[hybrid DFT (HSE06)] Cd2Sb2Yb (P-3m1, No. 164) (remark: doubtful): computed bandgap energy = 0.57 eV
[DFT (r2SCAN)] STa (P6_3/mmc, No. 194): lattice constant a = 3.249 Å, lattice constant c = 6.693 Å, theoretical density = 11.56 g/cm³, mean nearest-neighbor separation = 2.514 Å [measured: STa (phase not stated): density = 9.2 g/cm³]
[HSE06+BSE] AlSbO4 (P3121): E_b^exc of the direct-exciton ground state = 1.523 eV, lowest bright exciton energy = 3.660 eV, BSE refractive index at 589 nm = 1.766
[DFT-PBEsol] Ba4Se3Te (R-3m, No. 166): frequency of the lowest Γ-point optical mode (negative values denote imaginary frequencies) = 47.16 cm⁻¹, average high-frequency dielectric constant = 5.740, polarization-averaged long-wavelength refractive index = 2.396, birefringence Δn (n_e − n_o) = -0.009
[DFT (r2SCAN)] Li2CdSiSe2Te2 (Fmm2): theoretical density = 4.346 g/cm³, mean nearest-neighbor separation = 2.467 Å, lattice constant a = 8.336 Å, b-axis length = 8.655 Å, lattice constant c = 12.02 Å, mean bond length between the Li site and its 4 nearest neighbours = 2.632 Å
[DFT (r2SCAN)] TiWPt6 (P-6m2): room-temperature resistivity = 35.3 μΩ cm
[DFT (r2SCAN)] antiperovskite AuCa3N, uniaxially strained by -2.4% along [001]: mean atomic volume = 21.9 Å^3/atom [measured: unstrained AuCa3N (Pm-3m): volume = 22.42 Å³/atom (diffraction)]
[MS0] Ag2BeSnTe4 (I-42m, No. 121): electronic density of states near the Fermi level (within about 0.2 eV) = 0.141 states/eV per atom
[r2SCAN+rVV10] Co3NiSi8 (Pm-3m, No. 221), +3% biaxial strain parallel to (110): mean atomic volume = 12.9 Å^3/atom
[GAM] InHBr (Immm) (remark: without LO-TO splitting): highest Γ-point phonon frequency = 4391 cm⁻¹
[DFT-PBEsol] AuLaS2 (P2_1/m, No. 11): average high-frequency dielectric constant = 6.373, polarization-averaged long-wavelength refractive index = 2.525
[DFT-PBEsol] CdHg3Se4 (P-43m, No. 215): mean atomic volume = 28.8 Å^3/atom